DFT results

NbBiCa2O6 (space group No. 25) / HSE06@PBE / calculated VBM–CBM gap: 2.58 eV
GeSb2Te4 (space group No. 119) / PBE / a-axis length: 6.103 Å / cell parameter along the c axis: 12.11 Å / density: 6.085 g cm⁻³ / mean NN distance: 3.022 Å; vs measured: GeSb2Te4 (stable, layered, R-3m): density = 6.467 g/cm³ (calculated from lattice parameters)
Sc2BN3 (space group No. 12) / PBE / heat of formation: -1.07 eV atom⁻¹
NiPt2CoFe4 (space group No. 8), (001) plane strained biaxially by -1.5% / PBEsol / a-axis length: 7.974 Å / b-axis length: 3.639 Å / cell parameter along the c axis: 7.417 Å / density: 12.63 g cm⁻³ / mean NN distance: 2.485 Å / shortest Co nearest-neighbour distance: 2.427 Å
Cu2O (space group Pn-3m) / SevenNet-0 (machine-learned potential) / lowest zone-center optical phonon frequency (negative if imaginary): -33.36 1/cm
AlScIn2O6 (space group No. 8), under uniaxial strain of -3% in the [100] direction / LDA / average electron effective mass: 0.29 m_0
berthierite (FeSb2S4), external pressure of 2 GPa / PET-OMAD-S (machine-learned potential) / average volume per atom: 18.4 Å³ per atom; vs measured: FeSb2S4 (Pnma) at ambient pressure: volume = 21.77 Å³/atom (diffraction)
AlIn2Sb3 (space group No. 44) / revPBE / calculated smallest valence-to-conduction band gap at the same k-point: 0.275 eV
Nb2Ta2CN3 (space group No. 187), (0001) plane strained biaxially by +1.6% / SCAN (remark: doubtful) / average DOS within approximately ±0.2 eV of the Fermi level: 0.373 states/eV per atom
BiSbS3 (space group No. 160) / LDA / average volume per atom: 23.8 Å³ per atom
GeSiCSn (space group No. 25) / PBE / heat of formation: 0.43 eV atom⁻¹
YScAlN3 (space group Imm2), +3.6% uniaxial strain along [001], other dimensions held / r²SCAN / m_h* (harmonic average over directions): 0.402 m_0 / strain-induced change in total energy: 18.26 meV/atom / uniaxial stress (+ tensile, − compressive): 13.73 GPa
WNbS3Se (space group No. 156), (0001) plane strained biaxially by -1% / LDA / calculated VBM–CBM gap: 0.00 eV
Sn2CGe (space group P-4m2), at 4 GPa / revPBE / average DOS within approximately ±0.2 eV of the Fermi level: 0.151 states/eV per atom / Fermi velocity averaged over the Fermi surface: 3.830 10⁵ m/s
AlBiO3 (space group No. 25), external pressure of 3 GPa / PBE / average volume per atom: 12.4 Å³ per atom
Ba2SrZr2SnO9 (space group P3m1), +2% biaxial strain in the (0001) plane / PBE / m_h* (harmonic average over directions): 1.248 m_0 / direction-averaged in-plane stress σ_ip (positive for tension): 5.408 GPa
galena (PbS) (space group No. 225), under uniaxial strain of +1% in the [110] direction / PET-OMAD-S (machine-learned potential) / strain-induced change in total energy: 0.358 meV/atom / uniaxial stress (+ tensile, − compressive): 0.438 GPa
Cd6S5Se (space group No. 156), (10-10) plane strained biaxially by +1.6% / Stillinger-Weber (force field) / strain-induced change in total energy: 5.079 meV/atom / direction-averaged in-plane stress σ_ip (positive for tension): 1.971 GPa
siderite (FeCO3) / PBEsol / average volume per atom: 9.4 Å³ per atom; vs measured: volume = 9.76 Å³/atom (diffraction)
Zn4Eu3Si4 (space group No. 71) / PBE+U / largest local spin magnetic moment μ_spin: 6.730 Bohr magnetons
BiNbLi2O6 (space group No. 146), under uniaxial strain of -1.6% in the [1-100] direction / HSE06@PBE / calculated VBM–CBM gap: 2.93 eV
ZnMgGeSb2 (space group No. 187), external pressure of 0.5 GPa / MACE-MPA-0 (machine-learned potential) / average volume per atom: 26.9 Å³ per atom
alpha-Si3N4 (space group P31c), -1.5% biaxial strain in the (0001) plane / HSE06@PBE / calculated VBM–CBM gap: 6.39 eV; vs measured: unstrained Si3N4 (P31c): optical gap = 5.6 eV (powder, diffuse reflectance edge)
AlInSb2 (space group No. 115) / PET-MAD-S 1.6+D3(BJ) (machine-learned potential) (remark: without LO-TO splitting) / highest phonon wavenumber at q = 0 (without LO–TO splitting): 313 1/cm